DFT results

compound & symmetry & case & method & calculated energy gap [eV] & expt. \\
\hline
Bi2O2(C4O4) & C2/m & - & HSE06 & 3.45 & - \\
geikielite (magnesium metatitanate) & - & - & HSE06 & 5.28 & band gap 3.7 eV (298 K) \\
Y4ZnGa3 & Imm2 & - & r²SCAN & 0.00 & - \\
Nb11W5 & Pm-3m & - & r²SCAN & 0.00 & - \\
cubic lutetium(III) oxide & - & - & HSE06 & 5.32 & band gap 5.5 eV \\
K3ThF7 & Cm & - & r²SCAN & 6.88 & - \\
Ruddlesden-Popper Ba2ZrO4 & I4/mmm & - & DD-RSH-CAM with spin-orbit coupling & 5.93 & - \\
Bi2Si3O9 & P6_3/m & - & HSE06 & 5.03 & - \\
Rb2InTe2 & P2_1/c & - & DD-RSH-CAM with spin-orbit coupling & 2.60 & - \\
Cu2CdGeTeS3 & Cm & - & HSE06 & 1.21 & - \\
SiO2 (silicon dioxide) & I-42d & - & DD-r2SCANH & 10.80 & SiO2 (amorphous, fused silica): band gap 9.0 eV (298 K) \\
B-phase vanadium dioxide & - & - & HSE06 & 0.83 & band gap 0.6 eV (give or take 0.1, in a phase that strain holds, at an unstated temperature, by infrared spectroscopy and ellipsometry, on a twinned crystal) \\
ordered Ta0.5Nb0.5O2 & I4_1/a & - & DD-r2SCANH with spin-orbit coupling & 1.27 & - \\
MgS2O7 & P-1 & - & HSE06 & 7.94 & - \\
ordered Cd0.2Zn0.8Se0.8S0.2 & R3m & - & HSE06 & 2.33 & - \\
δ1-lithium zinc phosphate & - & start: r²SCAN & GW (G0W0@r2SCAN) & 7.80 & - \\
ordered Sr0.5Ca0.5P & P-62m & - & DD-RSH-CAM with spin-orbit coupling & 1.33 & - \\
TlVO3 (thallium metavanadate) & Pbcm & - & HSE06 & 4.35 & - \\
ZrSnO3 & R3m & - & HSE06 & 3.76 & - \\
LaSbO4 (lanthanum orthoantimonate) & Pbcn & - & HSE06 & 5.01 & - \\
Li2PbMgO4 & Pmn2_1 & - & r²SCAN & 1.87 & - \\
FeCo2Ni8 & C2/m & - & r²SCAN & 0.00 & - \\
Sc3Mg2Pd3 & P4mm & - & r²SCAN & 0.00 & - \\
ordered Sr0.75Ca0.25O & Imm2 & - & HSE06 & 4.07 & - \\